| Crystal | Symmetry | Case | Theory | Remark | Computed minimum direct energy gap [eV] | measured |
|---|---|---|---|---|---|---|
| SnSSe | P3m1 | sheet, 2 layers | r2SCAN+rVV10 | - | 1.497 | - |
| zinc blende CdS (110) | F4̄3m, #216 | 10.5 Å thin film | PBE0@PBE | - | 3.100 | bulk CdS (zincblende, F-43m): band gap = 2.4 eV (300 K, direct) |
| zircon-type HfSiO₄ (110) | - | 9.3 Å thin film | HSE06@PBE | - | 6.292 | - |
| TiWO₅ (100) | Pmn2₁, #31 | 5.7 Å thin film | DFT (PBEsol) | - | 2.264 | - |
| GeTiO₄ | Cmmm, #65 | - | GLLB-SC | - | 3.071 | - |
| GeSb2Se4 | R3m | sheet, 1 layer | HSE06 hybrid DFT | doubtful | 0.630 | - |
| CuPt-ordered InP₀.₅As₀.₅ (112̄0) | R3m, #160 | 8.4 Å thin film | DFT (PBEsol) | - | 1.061 | - |
| ScZnAlO₄ | R3m, #160 | - | HSEsol | - | 4.998 | - |
| ferroelectric LiNbO₃ | R3c, #161 | - | vdW-DF-cx | - | 3.429 | smallest direct gap = 3.9 eV (single crystal, 298 K, direct transition) |
| Ta2O5 | Pmmn | (010) surface, 6.5 Å film | HSE06@PBE | - | 4.811 | bulk Ta2O5 (Amm2): band gap = 4.0 eV (powder, diffuse reflectance) |
| Al₂CO (112̄0) | P6̄m2, #187 | 6.9 Å thin film | DFT (PBEsol) | - | 2.416 | - |
| SnO₂ (0001) | P3₁21, #152 | 6.4 Å thin film | r2SCAN meta-GGA | - | 2.031 | bulk SnO2 (P42/mnm): band gap = 3.5 eV (approximate) |
| HgMg₂SeTe₂ (100) | Imm2, #44 | 6.7 Å thin film | HSE06@PBE | - | 2.320 | - |
| rock salt NaH (001) | - | 12.0 Å thin film | DFT (PBE) | - | 4.225 | - |
| Si3Ge2Sn | P3m1 | (11-20) surface, 6.0 Å film, hydrogen-capped | DFT-LDA | - | 1.506 | - |
| BAs | P6₃/mmc, #194 | free-standing 2D crystal, 3 monolayers | DFT-LDA | doubtful: the gap is so narrow that the bands may be crossed or inverted | 0.039 | bulk BAs (zinc blende, F-43m): smallest direct gap = 4.12 eV (300 K, spectroscopic ellipsometry) |
| ZrSnS₄ | C2/m, #12 | free-standing 2D crystal, 1L nanosheet | DFT-LDA | doubtful: the gap is so narrow that the bands may be crossed or inverted | 0.750 | - |
| Li₄C₂PN₃ (110) | Amm2, #38 | 6.0 Å thin film | HSE06@PBE | - | 3.752 | - |
| GeO₂ | - | slab cut parallel to the (001) plane, film thickness ~7 Å | HSE06@PBE | - | 2.019 | - |
| MgO | Fm3̄m, #225 | - | DFT (PBE) | - | 4.490 | band gap = 7.8 eV |
| ordered Hf₀.₅Zr₀.₅O₂ | P2₁/m, #11 | - | HSE06@PBE | - | 6.311 | - |
| MgSn₅O₆ | Pm, #6 | - | PBE+D3(BJ) | - | 1.869 | - |
| GaSb | - | slab cut parallel to the (110) plane, ~9 Å thick, outermost Sb replaced by As | HSE06@PBE | - | 1.257 | - |
| Sn₃SSe₅ | P31m, #157 | free-standing 2D crystal, 2 monolayers | r2SCAN+rVV10 | - | 1.247 | bulk Sn3SSe5 (alloy, P-3m1): optical gap = 1.41 eV (300 K, piezoreflectance) |